Computed values

Calculations on D03 AlCu3 (+0.75% uniaxial strain along [111]) with HSE06 (remark: without LO-TO splitting) yield a highest zone-center phonon of 282 cm-1.
With PBEsol, we obtain for Mn3Pt [Pm-3m] (+3% biaxial strain in the (110) plane) (remark: doubtful; without LO-TO splitting) a highest zone-center phonon of 259 cm-1.
Calculations on tungsten gallium carbide (W2GaC) [P6_3/mmc] (at 4.5 GPa) with MACE-MPA-0 (machine-learned potential) (remark: without LO-TO splitting) yield a highest zone-center phonon of 416 cm-1.
Calculations on Rh3In4 [R-3m] with MACE-MPA-0 (machine-learned potential) (remark: without LO-TO splitting) yield a highest zone-center phonon of 175 cm-1.
Calculations on TaAl3 [Pm-3m] with rev-vdW-DF2 (remark: without LO-TO splitting) yield a highest zone-center phonon of 330 cm-1.
Calculations on V2MoAu intermetallic [P4/mmm] with PET-MAD-S 1.6 (machine-learned potential) (remark: without LO-TO splitting) yield a highest zone-center phonon of 262 cm-1.
Calculations on barium zinc silicide (BaZnSi3) [I4mm] with MACE-MPA-0 (machine-learned potential) (remark: without LO-TO splitting) yield a highest zone-center phonon of 294 cm-1.
Experiment gives CdTe (F-43m) a highest zone-centre phonon of 141 cm⁻¹ (Raman scattering). With LDA, we obtain for wurtzite cadmium(II) telluride (remark: without LO-TO splitting) a highest zone-center phonon of 152 cm-1.
With PBEsol, we obtain for Mg2SnO4 [C2/m] (remark: without LO-TO splitting) a highest zone-center phonon of 681 cm-1.
Calculations on scandium hafnium boride (ScHfB4) [Immm] with SevenNet-l3i5 (machine-learned potential) (remark: without LO-TO splitting) yield a highest zone-center phonon of 753 cm-1.
With r²SCAN, we obtain for cadmium zinc selenide (Cd3ZnSe4) [R3m] (at 1 GPa) (remark: without LO-TO splitting) a highest zone-center phonon of 227 cm-1.
With PBEsol, we obtain for PdNiCuIn [I-4m2] (remark: without LO-TO splitting) a highest zone-center phonon of 227 cm-1.
With PBEsol, we obtain for double perovskite LuLiCs2Cl6 (remark: without LO-TO splitting) a highest zone-center phonon of 285 cm-1.
With r²SCAN, we obtain for YCuGa5 intermetallic [P4/mmm] (remark: without LO-TO splitting) a highest zone-center phonon of 224 cm-1.
With GFN1-xTB (tight binding), we obtain for AlGa4P2As3 [R3m] (+3% biaxial strain in the (0001) plane) (remark: without LO-TO splitting) a highest zone-center phonon of 345 cm-1.
Calculations on In4Se3S [R3m] (at 2 GPa) with LDA (remark: without LO-TO splitting) yield a highest zone-center phonon of 279 cm-1.
With r2SCAN+D3(BJ), we obtain for SnPtTe3S [P3m1] (remark: without LO-TO splitting) a highest zone-center phonon of 249 cm-1.
Calculations on Y2Ba2AsP [Imma] with PET-OMAD-S (machine-learned potential) (remark: without LO-TO splitting) yield a highest zone-center phonon of 238 cm-1.
With r²SCAN, we obtain for WPd2 intermetallic [Immm] (+3% biaxial strain in the (001) plane) (remark: without LO-TO splitting) a highest zone-center phonon of 225 cm-1.
With PBEsol, we obtain for SnNb2O6 [C2/c] (-1.5% biaxial strain in the (001) plane) (remark: without LO-TO splitting) a highest zone-center phonon of 887 cm-1.
With PBEsol, we obtain for Nb3TaN4O4 [Cm] (remark: without LO-TO splitting) a highest zone-center phonon of 919 cm-1.
Calculations on PbSiO3 [Pm-3m] with B3PW91 (remark: without LO-TO splitting) yield a highest zone-center phonon of 564 cm-1.
With PBEsol, we obtain for HgAg2GeTe4 [I-42m] (remark: without LO-TO splitting) a highest zone-center phonon of 215 cm-1.
Measurements on unstrained SiS2 (bulk chain structure of edge-sharing tetrahedra, Ibam) find a highest zone-centre phonon of 630 cm⁻¹ (Raman). With r²SCAN, we obtain for silicon(IV) sulfide [Pna2_1] (+0.75% biaxial strain in the (001) plane) (remark: without LO-TO splitting) a highest zone-center phonon of 570 cm-1.